Al8N5P3 (space group P3m1, No. 156), on the lattice of Ga8N5P3 / HISS (remark: doubtful) / calculated band gap 0.33 eV
BiSBr (space group P-1, No. 2) / r2SCAN+D3(BJ) / atomic volume 28.1 Å^3/atom [lab value: BiSBr (Pnma): volume 26.00 Å³/atom (diffraction)]
AgC2N3 (space group Pnma, No. 62), -2% uniaxial strain along [001] / PBEsol (remark: doubtful: the cell isn't fully relaxed) / E(ε) − E(0) 0.167 meV/atom / uniaxial stress (tension positive) -0.142 GPa
C40 TaSi2 (space group P6222), at 10 GPa / HSE06 / calculated band gap 0.00 eV [lab value: TaSi2 (P6422) at ambient pressure: band gap 0 eV (a metal, no gap)]
vanadium arsenide (VAs4) (space group C2/c, No. 15) / PET-OMat-S (machine-learned potential) / lowest Γ-point phonon frequency excluding acoustic modes (imaginary reported as negative) 81.02 1/cm
AgSc2AsSe2 (space group I-4m2) / r2SCAN / atomic volume 27.8 Å^3/atom
intermetallic LaPtGa2Al (space group Imm2, No. 44) / r2SCAN / ρ(300 K) 27.6 micro-ohm cm
lithium hafnium nitride (Li2HfN2) (space group P-3m1, No. 164) / HSE06 / calculated smallest valence-to-conduction band gap at the same k-point 3.917 eV
intermetallic Al2RuCu (space group Fm-3m, No. 225) / PET-OMat-S (machine-learned potential) / lowest Γ-point phonon frequency excluding acoustic modes (imaginary reported as negative) 154.3 1/cm
ordered Hg0.75Mg0.25S (space group P-43m, No. 215) / HISS / calculated band gap 1.75 eV
CaAg2GeSi (space group I4mm, No. 107) / PBEsol / atomic volume 19.2 Å^3/atom
LuNbO4 (space group C2/m) / r2SCAN / D_calc 6.213 g/cm3 / mean NN distance 1.960 Å / cell length a 13.28 Å / b lattice parameter 3.954 Å / unit-cell edge length c 7.047 Å / β angle of the conventional unit cell 106.6 degrees